Computed values

## Cu1 Na4 O6 Te1 (space group C2/c)
DFT-r2SCAN results
volume per atom: 11.8 Å³/atom

## N3 Y2 Zr2 (space group C2/m)
DFT-r2SCAN results
volume per atom: 15.5 Å³/atom

## Ca2 Hg1 (space group Pnma)
r2SCAN+rVV10 results
volume per atom: 30.6 Å³/atom

## Cr4 Ga1 Se8 (space group F$\bar{4}$3m)
DFT-r2SCAN results
volume per atom: 21.7 Å³/atom

## YPaRe4 (space group P-3m1)
DFT-r2SCAN results
volume per atom: 18.6 Å³/atom

## Ge1 Nb1 Te6 (space group P2$_1$/m), treated as non-magnetic
r2SCAN+rVV10 results
volume per atom: 29.2 Å³/atom

## Al1 Mg1 Si1 (space group Pnma)
DFT-r2SCAN results
volume per atom: 17.4 Å³/atom

## face-centered cubic elemental thallium, treated as non-magnetic
DFT-r2SCAN results
volume per atom: 29.8 Å³/atom
lab value: Tl (P63/mmc): volume = 28.57 Å³/atom (297 K, diffraction)

## Fe1 N2 W1 (space group P6$_3$/mmc)
DFT-r2SCAN results
volume per atom: 9.8 Å³/atom

## diyttrium triselenide (space group Fddd)
DFT-HSE06 results
volume per atom: 29.1 Å³/atom

## AlAsO3 (space group R-3)
optB86b-vdW results
volume per atom: 12.6 Å³/atom

## Bi1 Se3 Tb1 (space group R3m)
r2SCAN+D4 results
volume per atom: 28.9 Å³/atom